Calculated properties

LDA gives tetragonal OPb a volume of 18.8 Å³ per atom. In the lab, OPb (P4/nmm) shows a volume of 19.84 Å³/atom (diffraction). r2SCAN+D3(BJ) gives In3SSeTe (Cm) (under an applied pressure of 1.5 GPa) a volume of 29.4 Å³ per atom. LDA gives vacancy-ordered double perovskite Br6Cs2Sn a volume of 32.3 Å³ per atom. PET-OMAD-S (machine-learned potential) predicts that Cu2Sb2Sr (P4/nmm) ((001) in-plane biaxial strain of -0.5%) has a volume of 21.6 Å³ per atom. PET-OMAD-S (machine-learned potential) gives As2In4NP (Pm) a volume of 23.9 Å³ per atom. PBE predicts that cubic BaSnO3 (Pm-3m) (at 6 GPa) has a volume of 14.1 Å³ per atom. Experiment gives BaSnO3 (Pm-3m) at ambient pressure a volume of 13.87 Å³/atom (diffraction). r2SCAN gives CoNi2Si3Zr3 (P3m1) ((0001) in-plane biaxial strain of -3%) a volume of 16.2 Å³ per atom. PBEsol gives MnNi6Pt (P4/mmm) ([110] axis strained uniaxially by +1%) a volume of 11.3 Å³ per atom. PBEsol gives Ge3Ni4Si (Pm) ((001) in-plane biaxial strain of +1%) a volume of 12.9 Å³ per atom. rVV10 gives SSeZn2 (P-4m2) ((001) in-plane biaxial strain of +1.5%) a volume of 22.3 Å³ per atom. PET-OMat-S (machine-learned potential) predicts that BiPSr3 (P-6m2) has a volume of 43.4 Å³ per atom. PBE gives Pb3CGe2 (I-4m2) a volume of 28.1 Å³ per atom.